DFT results

With PBEsol, we obtain for Y₃BiO₂S₄ (Cm, No. 8) a vt (polycrystal) of 2.683 km/s and a Debye characteristic temperature from elastic data of 332.8 K.

With r2SCAN, we obtain for La₃Ag (P4/mmm, No. 123) a theoretical band-gap energy of 0.00 eV.

With rMS-RPBEl, we obtain for Ta₄ZrVN₆ (P-6, No. 174) a ΔEf of -1.05 eV atom⁻¹.

With r2SCAN, we obtain for ordered In₀.₆Al₀.₄As₀.₂Sb₀.₈ (R3m, No. 160) (at 1.5 gigapascals) (remark: without LO-TO splitting) a maximum zone-center phonon frequency (no LO-TO splitting) of 361 cm-1.

With PET-OMat-S (machine-learned potential), we obtain for Ag₃Cu (I4/mmm, No. 139) an atomic volume of 16.4 A^3/atom.

Calculations on CaB₂SiO₆ (R-3, No. 148) with HSE06 yield an atomic volume of 9.4 A^3/atom.

Calculations on LuInV2O8 (I-4) with optB86b-vdW yield an alloy formation enthalpy from the I41/a parent compounds LuVO₄ and InVO₄ of 2.123 meV per atom.

Calculations on ordered Al₀.₅In₀.₅P₀.₂₅As₀.₂₅Sb₀.₅ (Fmm2, No. 42) with r2SCAN (remark: without LO-TO splitting) yield a maximum zone-center phonon frequency (no LO-TO splitting) of 361 cm-1.

With r2SCAN, we obtain for Pb₂CaBiBr₂Cl (P4/mmm, No. 123) (remark: without LO-TO splitting) a maximum zone-center phonon frequency (no LO-TO splitting) of 193 cm-1.

Calculations on La₂HfZrO₇ (Cm, No. 8) with r2SCAN yield an atomic volume of 18.1 A^3/atom.

Calculations on TiNiSi₄ (P4/mmm, No. 123) ((100) biaxial strain, ε = +1.6%) with r2SCAN yield an electron-phonon coupling constant λ of 0.249 and an electronic mean free path ℓ at 300 K of 10.55 nm.

With LDA, we obtain for Pt₂Cd (P-3m1, No. 164) (in the unit cell of Pt₂Ag) an electronic density of states near the Fermi level (within about 0.2 eV) of 0.487 states/eV per atom and an average Fermi velocity of 6.928 10⁵ m/s.

Calculations on ordered LaRuGe₀.₅Si₀.₅ (P4mm, No. 99) (at 6 gigapascals) with MS-PBEl yield an electronic density of states near the Fermi level (within about 0.2 eV) of 0.738 states/eV per atom.

Calculations on HfTiSe4 (C2/m) with r2SCAN (remark: doubtful: the gap is so narrow that the bands may be crossed or inverted) yield a theoretical band-gap energy of 0.06 eV.

Calculations on RuCuAl (P4/nmm, No. 129) with SevenNet-0 (machine-learned potential) yield an elastic modulus C44 of 66.19 GPa, a Poisson's ratio (Voigt–Reuss–Hill average) of 0.375, a longitudinal acoustic velocity (polycrystalline average) of 5.551 km/s, a vt (polycrystal) of 2.486 km/s and a Debye characteristic temperature from elastic data of 353.4 K.

Calculations on LiZnSbO₄ (I-4, No. 82) with SevenNet-l3i5+D3(BJ) (machine-learned potential) yield a bulk modulus B of 45 GPa.

Calculations on ceria (CeO2) (Fm-3m) (+2% biaxial strain in the (001) plane) with r2SCAN (remark: without LO-TO splitting) yield a maximum zone-center phonon frequency (no LO-TO splitting) of 448 cm-1. When unstrained CeO2 (cubic fluorite, Fm-3m) is measured, the highest zone-centre phonon is 462 cm⁻¹ (powder, Raman spectroscopy).

Calculations on Ba6NaCd2In3 (Immm) (-1% biaxial strain in the (010) plane) with PET-OMAD-S (machine-learned potential) (remark: without LO-TO splitting) yield a maximum zone-center phonon frequency (no LO-TO splitting) of 117 cm-1.

With LDA, we obtain for RhCuAl₄ (P3m1, No. 156) an electronic density of states near the Fermi level (within about 0.2 eV) of 0.407 states/eV per atom.

With HSE06, we obtain for YCd2SbO6 (R3) (+1.5% shear strain between [0001] and [11-20]) a lowest Γ-point phonon frequency excluding acoustic modes (imaginary reported as negative) of 88.32 cm-1.

With r2SCAN, we obtain for CsInS₂ (R-3m, No. 166) a lowest Γ-point phonon frequency excluding acoustic modes (imaginary reported as negative) of 55.93 cm-1, a direction-averaged optical dielectric constant of 5.304, a zero-frequency electronic refractive index (directional average) of 2.303 and an optical anisotropy Δn (ne − no) of -0.171.

Calculations on YAgCu (I4mm) with optB88-vdW yield a theoretical band-gap energy of 0.00 eV.

Calculations on ScO₂ (C2/m, No. 12) (+3% [100] uniaxial strain) with PBEsol yield an atomic volume of 10.5 A^3/atom.

Calculations on ReAg₈ (I4/mmm, No. 139) (in the unit cell of RePt₈) with r²SCAN+rVV10 yield a magnetic moment per atom of 0.28 μB/atom.